DFT results

triclinic cesium rubidium thallium bromide (Cs3RbTlBr5) (P1) / DFT-PBEsol / average distance from Rb to its 6 nearest neighbors 3.470 Å
ZrMoZn4 (F-43m) / DFT-PBEsol / N(E) within ~0.2 eV of E_F 0.441 states/eV per atom
Y3Zn2Al (P4/mmm) / SevenNet-0 (machine-learned potential) / bulk modulus 61 GPa
tetragonal mercury zinc oxide (HgZn3O4) (P-4m2) / DFT-r2SCAN / V/N 13 Å³ per atom
Al4N3As (Pmm2) / vdW-DF3-opt2 / N(E) within ~0.2 eV of E_F 0.104 states/eV per atom
AgI (P-3m1) / rVV10 (remark: without LO-TO splitting) / highest phonon wavenumber at q = 0 (without LO–TO splitting) 114 cm^-1 [experimental value: AgI (P63mc): highest zone-centre phonon = 112 cm⁻¹ (nanostructure, Raman scattering)]
wurtzite CdTe (P63mc), at 4 GPa / HSEsol / calculated energy gap 1.8 eV [experimental value: CdTe (P63mc): band gap = 1.47 eV (film, UV-Vis absorption)]
tetragonal Ta-Cu compound TaCu3 (I4/mmm), using the TaNi3 cell parameters / EAM (force field) / lowest zone-centre optic mode frequency (negative when imaginary) 164.7 cm^-1
tetragonal zinc silicide (Zn4Si) (I-42m) / SOGGA / calculated energy gap 0.0 eV
orthorhombic Si7C (Pmm2) / DFT-PBEsol / lowest zone-centre optic mode frequency (negative when imaginary) 122.0 cm^-1
rhombohedral Ba-Ca-Cu-Al compound BaCaCuAl (R3m) / SOGGA11 / V/N 39 Å³ per atom
tetragonal YRu2GeSi (I4mm), +2% isotropic strain within the (001) plane / DFT-r2SCAN / strain component in the direction normal to (001) -1.621 %
monoclinic AgInGa4Te2S2Se4 (P2) / DFT-HSE06 / V/N 27 Å³ per atom
cubic barium hafnium oxide (Ba6HfO8) (Fm-3m) / SevenNet-0 (machine-learned potential) / lowest zone-centre optic mode frequency (negative when imaginary) 44.11 cm^-1
orthorhombic Pd-Cu-Zn compound PdCuZn2 (Pmmn) / AM05 / calculated energy gap 0.0 eV
rhombohedral InGa3PAs3 (R3m) / r2SCAN+rVV10 / V/N 23 Å³ per atom
orthorhombic magnesium mercury oxide (Mg3Hg2O5) (Immm) / DFT-PBEsol / V/N 12 Å³ per atom
rhombohedral Al4BAs5 (R3m) / r2SCAN+rVV10 / ΔE_f -0.4 eV/atom
cubic cesium sodium gallium fluoride (Cs2NaGaF6) (Fm-3m) / DFT-HSE06 / lowest zone-centre optic mode frequency (negative when imaginary) 78.40 cm^-1
triclinic potassium tin selenide (K2SnSe3) (P-1), -1% isotropic strain within the (001) plane / RS-DDH / calculated minimum direct band gap 3.238 eV
orthorhombic SrLaAgSeTe2 (Cmcm) / BLYP / CBM effective mass 0.78 m_e
tetragonal Ru-Ga compound RuGa2 (I4/mmm) / GAM / elastic constant C44 170.2 GPa / Poisson's ratio (Voigt–Reuss–Hill average) 0.207 / longitudinal sound speed in the polycrystalline material 5.911 km s⁻¹ / isotropic aggregate V_S 3.593 km s⁻¹ / Debye temperature from elastic constants 487.8 K [experimental value: RuGa2 (orthorhombic TiSi2 type, Fddd): Debye temperature = 450 K (ceramic, from elastic constants, ultrasonic pulse echo)]
rhombohedral W-Ti compound WTi5 (R32) / EAM (force field) (remark: without LO-TO splitting) / highest phonon wavenumber at q = 0 (without LO–TO splitting) 285 cm^-1
monoclinic KSeO2F (potassium fluoroselenite) (P21/m), [100] axis strained by +1.6%, remaining dimensions unchanged / evGW0@r2SCAN / calculated minimum direct band gap 7.623 eV